Calculated properties

- monoclinic Pb₂Si₂CGe₃ (Pm, monoclinic): GGA-PBEsol average volume per atom 22.6 Å³ per atom
- hcp ruthenium metal, ε_biax = +1.5% in the (101̄0) plane: GGA-PBE average volume per atom 14.0 Å³ per atom; vs experiment: unstrained Ru (P63/mmc): volume = 13.55 Å³/atom (diffraction)
- ZnSiN2 (R3m): GGA-PBE average volume per atom 10.8 Å³ per atom
- monoclinic Ta₂AlLaS₈ (C2, monoclinic): GGA-PBE average volume per atom 23.4 Å³ per atom
- MnFeP2S6 (C2), +2.25% uniaxial strain along [010]: rev-vdW-DF2 average volume per atom 19.2 Å³ per atom
- orthorhombic Ru₃CoNb₂Ti₂ (Fmmm, orthorhombic), ε_biax = -1.5% in the (100) plane: PET-OMat-S (machine-learned potential) average volume per atom 15.0 Å³ per atom
- Bi2O3 (P-3m1): r²SCAN average volume per atom 15.3 Å³ per atom; vs experiment: Bi2O3 (P-421c): volume = 16.88 Å³/atom (diffraction)
- rock-salt vanadium monocarbide, ε_biax = -1% in the (001) plane: PET-OMat-S (machine-learned potential) average volume per atom 8.9 Å³ per atom; vs experiment: unstrained VC (Fm-3m): volume = 9.14 Å³/atom (diffraction)
- beta-silicon nitride (P6₃/m, hexagonal), starting from the P63 structure: PET-MAD-S 1.6+D3(BJ) (machine-learned potential) average volume per atom 10.3 Å³ per atom; vs experiment: volume = 10.39 Å³/atom (150 K, diffraction)
- trigonal HgPbS₂ (P3m1, trigonal): GGA-PBE average volume per atom 31.3 Å³ per atom
- HfAl (Imma): GGA-PBEsol average volume per atom 18.6 Å³ per atom
- rhombohedral Co₃GeSnS₂ (R3̄m, rhombohedral), ISPIN = 1: GGA-PBEsol average volume per atom 14.0 Å³ per atom
- rhombohedral Al₇P₂As₅ (R3m, rhombohedral), ε_biax = -0.5% in the (0001) plane: GGA-PBE average volume per atom 22.6 Å³ per atom
- InGa2AlSb4 (R3m), -3% uniaxial strain along [11-20]: GGA-PBEsol average volume per atom 29.8 Å³ per atom
- cubic CoTiLa₂S₆ (Fm3̄m, cubic): GGA-PBEsol average volume per atom 18.9 Å³ per atom
- trigonal SnTl₂F₆ (P3̄m1, trigonal): rSCAN average volume per atom 16.6 Å³ per atom
- hexagonal TiTa₂N₃ (P6̄m2, hexagonal), pressurized to 4 GPa: BLYP average volume per atom 10.8 Å³ per atom
- tetragonal Fe₄Mn (I4/mmm, tetragonal), ε_biax = +1% in the (001) plane: MEAM (force field) (remark: doubtful: it relaxed to a cell whose proportions differ from the given one's by over 8%) average volume per atom 11.9 Å³ per atom
- hexagonal ZnTe (zinc telluride) (P6₃mc, hexagonal), uniaxial [112̄0] strain of +1.5%: GGA-PBE average volume per atom 30.8 Å³ per atom; vs experiment: unstrained ZnTe (F-43m): volume = 28.22 Å³/atom (diffraction)
- GaAlNAs (Pmm2), +0.75% biaxial strain in the (001) plane: GGA-PBE average volume per atom 16.7 Å³ per atom
- eta2-CuAl, uniaxial [001] strain of +4.5%: GGA-PBE average volume per atom 14.6 Å³ per atom; vs experiment: unstrained CuAl (C2/m): volume = 14.03 Å³/atom (diffraction)
- rhombohedral GaNaSTe (R3m, rhombohedral): PET-MAD-S 1.6+D3(BJ) (machine-learned potential) average volume per atom 28.9 Å³ per atom
- tetragonal Tl₂CaSi₂ (P4mm, tetragonal), ε_biax = -0.5% in the (110) plane: GGA-PBE average volume per atom 29.8 Å³ per atom
- B82 InNi₂: GGA-PBEsol average volume per atom 13.5 Å³ per atom; vs experiment: volume = 12.97 Å³/atom (diffraction)